Calculated properties

We ran PET-OMAD-S (machine-learned potential) on BaSrHgSi (F-43m) and found that its minimum optical phonon frequency ω_min at the Γ point (imaginary modes negative) is 54.45 cm-1. We ran r2SCAN+D3(BJ) on orthorhombic TaSe5 (Cmcm) (-0.5% biaxial strain in the (100) plane) and found that its DOS within ~0.4 eV of E_F is 0.337 states/eV per atom, its elastic strain energy is 0.228 meV atom⁻¹ and its average of the two in-plane principal stresses (tension taken as positive) is -0.327 GPa. We ran PBEsol on hexagonal UGa2 (P6/mmm) (remark: doubtful: the cell's symmetry or starting geometry may have kept it from a lower structure) and found that its magnetization M is 0.69 μ_B/atom. When it is measured, the saturation moment per atom is 0.9033 μB (4.2 K, spontaneous magnetization). When NaAu5Zn (I-4m2) is calculated with MACE-MPA-0 (machine-learned potential), the elastic tensor component C44 is 14.91 GPa, the Poisson's ratio (Hill) is 0.390, the longitudinal sound velocity v_l (polycrystalline) is 2.944 km s⁻¹, the polycrystalline transverse sound velocity is 1.248 km s⁻¹ and the Debye temperature from elastic constants is 157.0 K. We ran r2SCAN on orthorhombic BaAu (Pnma) (+1.5% uniaxial strain along [010]) and found that its average volume per atom is 33.4 Å^3/atom. When unstrained BaAu (Pnma) is measured, the volume is 32.83 Å³/atom (diffraction). We ran GFN1-xTB (tight binding) on Ga2In2P3As (Cmm2) (Cmm2 order) and found that its average volume per atom is 24.2 Å^3/atom. We ran PBEsol+U on hexagonal NpF3 (P63/m) and found that its magnetization M is 1.00 μ_B/atom. We ran r2SCAN on orthorhombic Ta11Cr (Cmmm) (at 12 GPa) and found that its average volume per atom is 16.7 Å^3/atom. When rhombohedral SrBiSbB2O7 (R3) is calculated with TASK, the average electron effective mass is 0.64 m0. We ran PBEsol on tetragonal Al2GeSe (I-42d) (-2.4% biaxial strain in the (001) plane, other dimensions held) and found that its average electron effective mass is 0.31 m0. When tetragonal Li2CuCl3 (I4/mmm) is calculated with RPA@r2SCAN, the enthalpy of formation is -1.56 eV per atom. We ran LDA on tetragonal Ba4As2O (I4mm) and found that its enthalpy of formation is -1.77 eV per atom. When monoclinic InGeS3 (C2/m) (at 0.5 GPa) is calculated with rev-vdW-DF2, the average electron effective mass is 0.30 m0. When CoAsS3 (C2/m) (on the lattice of CoPS3) is calculated with LAK, the DOS within ~0.2 eV of E_F is 0.120 states/eV per atom. When cubic ordered MnSe0.75S0.25 (P-43m) (on the lattice of Mg4Se3S) is calculated with SevenNet-0 (machine-learned potential), the G_H is 15.23 GPa, the E_VRH is 41.73 GPa, the elastic tensor component C11 is 65.61 GPa, the elastic tensor component C12 is 47.21 GPa, the elastic tensor component C44 is 21.36 GPa and the Poisson's ratio (Hill) is 0.370. We ran HSE06 on monoclinic In2ZrSe3 (P21/m) (+2.4% biaxial strain in the (010) plane) and found that its calculated lowest direct bandgap is 0.560 eV. We ran PBEsol on rhombohedral MnSiN2 (R-3m) (on the lattice of MnCN2) and found that its DOS within ~0.4 eV of E_F is 0.464 states/eV per atom and its largest local magnetic moment (spin contribution) is 2.757 Bohr magnetons. When tetragonal Ti3Mo4 (I4/mmm) is calculated with r2SCAN, the theoretical density is 7.939 g/cm^3, the average nearest-neighbour interatomic distance is 2.710 Å, the a-axis lattice constant is 3.154 Å, the cell length c is 22.18 Å and the average Ti-site bond length (8 nearest neighbors) is 2.749 Å. When ZrPdCuIn (P-43m) is calculated with PBEsol, the average volume per atom is 16.7 Å^3/atom. We ran r2SCAN on tetragonal SrNi2P2 (I4/mmm) (+2.4% biaxial strain in the (110) plane, other dimensions held) and found that its average nearest-neighbour interatomic distance is 2.449 Å, its shortest P–neighbor distance in the first coordination shell is 2.244 Å and its maximum distance from P to its first-shell neighbors is 2.244 Å. When rhombohedral InB3Al4N8 (R3m) is calculated with PET-OMat-S (machine-learned potential), the minimum optical phonon frequency ω_min at the Γ point (imaginary modes negative) is 56.51 cm-1. We ran r2SCAN on rhombohedral Ba2Pd6GeAs (R-3m) and found that its bulk modulus B is 92 GPa. We ran PET-OMat-S (machine-learned potential) on orthorhombic Y3TaO7 (Cmcm) (-1% biaxial strain in the (010) plane) and found that its average volume per atom is 13.2 Å^3/atom. Measurements on unstrained Y3TaO7 (C2221) find a volume of 13.17 Å³/atom (diffraction). When orthorhombic MnFe8Pd3 (Pmmm) is calculated with WC, the DOS within ~0.4 eV of E_F is 0.947 states/eV per atom, the DOS spin polarization near E_F is -42.07 % and the largest local magnetic moment (spin contribution) is 3.296 Bohr magnetons.